Calculated properties

Q: What does DFT (PBE) give for PtRuSi2Zr in I-4m2, No. 119?
A: The bulk resistivity × MFP, c direction is 9.550 10⁻¹⁶ Ω m².

Task: estimate the PBE+D3(BJ) result for Te2Zr in P-3m1, No. 164.
Answer: volume per atom 28.4 Å^3/atom

Q: What does DFT (PBE) give for low cristobalite (O2Si)?
A: The volume per atom is 15.2 Å^3/atom.
Experiment gives it a volume of 14.36 Å³/atom (301 K, diffraction).

Task: estimate the DFT (PBE) result for ordered InP0.25Sb0.5As0.25 in Pm, No. 6.
Answer: volume per atom 31.7 Å^3/atom